formula & symmetry & system & theory & result & expt. \\
\hline
EuO & Fm-3m & - & revPBE+D3 & longitudinal sound speed c_l 4.62 km/s; transverse sound velocity 2.74 km/s; Debye temperature 358 K & Debye temperature = 353 K \\
CsInTe2 & C2/c & on the r2SCAN+rVV10 structure & DD-r2SCANH with spin-orbit coupling & theoretical E_g (direct) 2.63 eV & - \\
CoB & Pnma & - & r2SCAN-L & volume 8 Å³/atom & volume = 7.86 Å³/atom (diffraction) \\
YCo3B2 & P6/mmm & - & vdW-DF3-opt2 & magnetic moment 0.0 μB per atom & - \\